{"compound": "CsPbCO3F", "space_group": "P-6m2", "method": "LDA", "average electronic part of the relative permittivity": 3.388, "mean long-wavelength refractive index": 1.841, "optical birefringence (extraordinary minus ordinary)": -0.151}
{"compound": "CuLa2LiO2Se2", "space_group": "P-4m2", "method": "PBEsol", "remark": "without LO-TO splitting", "ω_max(Γ) [cm^-1]": 453}
{"compound": "LuLaP2", "space_group": "P4/mmm", "method": "LDA", "atomic volume [Å3/atom]": 23.1}
{"compound": "rock-salt HfN", "space_group": "Fm-3m", "system": "-1% biaxial strain in the (111) plane", "method": "LDA", "atomic volume [Å3/atom]": 11.0, "experiment": "unstrained HfN (Fm-3m): volume = 11.53 Å³/atom (diffraction)"}
{"compound": "zinc-blende AlN", "method": "SCAN+rVV10", "atomic volume [Å3/atom]": 10.4, "experiment": "AlN (P63mc): volume = 10.43 Å³/atom (diffraction)"}
{"compound": "AlAg2", "space_group": "Cmcm", "method": "r2SCAN", "atomic volume [Å3/atom]": 16.4}
{"compound": "Cu3Rh2IrMg6", "space_group": "C2/m", "system": "at 12 GPa", "method": "PBEsol", "remark": "without LO-TO splitting", "ω_max(Γ) [cm^-1]": 391}
{"compound": "CoNb5", "space_group": "P4/mmm", "method": "HSE06", "atomic volume [Å3/atom]": 16.5}
{"compound": "CuBaGe3", "space_group": "I4mm", "method": "AM05", "atomic volume [Å3/atom]": 20.5}
{"compound": "VRu2Zn", "space_group": "P4/mmm", "system": "-0.5% uniaxial strain along [110]", "method": "r2SCAN", "a [angstrom]": 2.982, "lattice parameter c [angstrom]": 5.974, "density [g/cm³]": 9.958, "average distance from each atom to its closest neighbor [angstrom]": 2.565, "minimum distance from Zn to its nearest neighbors [angstrom]": 2.607, "maximum distance from Zn to its first-shell neighbors [angstrom]": 2.617}
{"compound": "MgCsCl3", "space_group": "Pm-3m", "system": "on the lattice of CsCdCl3", "method": "MN12-SX", "calculated E_g [eV]": 5.36, "experiment": "unstrained MgCsCl3 (P63/mmc): band gap = 8.5 eV"}
{"compound": "Sn3S2Te4", "space_group": "P3m1", "method": "LDA", "density of states within about 0.2 eV of the Fermi energy [states/eV per atom]": 0.637}
{"compound": "CoTe", "space_group": "P6_3/mmc", "system": "on the lattice of CrTe", "method": "r2SCAN", "average distance from each atom to its closest neighbor [angstrom]": 2.875, "⟨d⟩ from the Co site to its 8 NNs [angstrom]": 2.962}
{"compound": "Cd2Cu2Ba2S5", "space_group": "C2/m", "system": "-2% uniaxial strain along [001]", "method": "r2SCAN", "frequency of the lowest Γ-point optical mode (negative values denote imaginary frequencies) [cm^-1]": 42.21, "average electronic part of the relative permittivity": 6.243, "mean long-wavelength refractive index": 2.498}
{"compound": "MgBeZn2O4", "space_group": "I-42m", "method": "PBEsol", "hole effective mass m_h* harmonically averaged over directions [mₑ]": 0.832, "Voigt–Reuss–Hill shear modulus [GPa]": 57.46, "Young's modulus (Voigt–Reuss–Hill average) [GPa]": 153.3, "C11 [GPa]": 204.7, "C12 [GPa]": 128.5}
{"compound": "Ba6Se3TeS2", "space_group": "C2/m", "method": "PBEsol", "ε(0)": 15.3}